First-principles data

crystal & symmetry & method & average volume per atom [Å³/atom] & measured \\
\hline
NbS₄Si & #164 & r2SCAN & 20 & - \\
CaFNZn & #129 & r2SCAN & 13 & - \\
HgLiTe₂Tl & #119 & r2SCAN+rVV10 & 29 & - \\
BaAg2SiS4 & I-42m & r2SCAN+rVV10 & 23 & - \\
F₆GaHgLi & #163 & r2SCAN & 12 & - \\
BBaNdO₄ & #6 & r2SCAN & 15 & - \\
calcium yttrium aluminate (CaYAlO₄) & #107 & r2SCAN+rVV10 & 11 & - \\
Nb₃S₅Sc & #156 & r2SCAN & 18 & - \\
AsCa₃Ga₄ & #166 & r2SCAN & 23 & - \\
Br₂CsISn & #127 & r2SCAN & 41 & - \\
potassium hexafluoroarsenate(V) (KAsF₆) & #148 & r2SCAN+rVV10 & 14 & volume = 14.17 Å³/atom (291 K, diffraction) \\
I₆Ra₂Sr & #139 & r2SCAN+rVV10 & 47 & - \\
La₂N₃Rh & #71 & PBE & 16 & - \\
GeHg₂O₄ & #70 & HSE06 & 16 & volume = 14.35 Å³/atom (diffraction) \\
SrCa2C3S & P21 & BEEF-vdW & 19 & - \\
AuIBr2Cl2 & P-1 & rev-vdW-DF2 & 30 & - \\
AgBiO₂ & #11 & r2SCAN & 18 & - \\
FeH₆K₃Li & #166 & r2SCAN & 16 & - \\
Bi₃CdMg₂Na₃ & #9 & r2SCAN+rVV10 & 28 & - \\
BaHg & #221 & r2SCAN & 36 & - \\
magnesium sulphide (MgS) & #160 & r2SCAN & 23 & MgS (Fm-3m): volume = 17.61 Å³/atom (diffraction) \\
Hg3S2F2 & I213 & r2SCAN & 20 & volume = 19.26 Å³/atom (diffraction) \\
AlBr₂ClO₆ & #5 & r2SCAN & 18 & - \\
GaInO₆Te & #149 & BEEF-vdW & 12 & - \\